Computed values

r2SCAN run on Zr6CrRu5 in Immm finished: calculated electronic band gap = 0.0 eV
r2SCAN+rVV10 run on C10H12N2O3S in P-1 finished: calculated electronic band gap = 2.4 eV
HSE06 run on scheelite NbCeO4 finished: calculated electronic band gap = 3.2 eV; vs experiment: NbCeO4 (C2/c): optical gap = 3.25 eV (from a fit with excitons, not a Tauc plot, at room temperature, by diffuse reflectance, on a powder)
HSE06 run on Fe4Co4Sr8O23 in Imm2 finished: calculated electronic band gap = 0.0 eV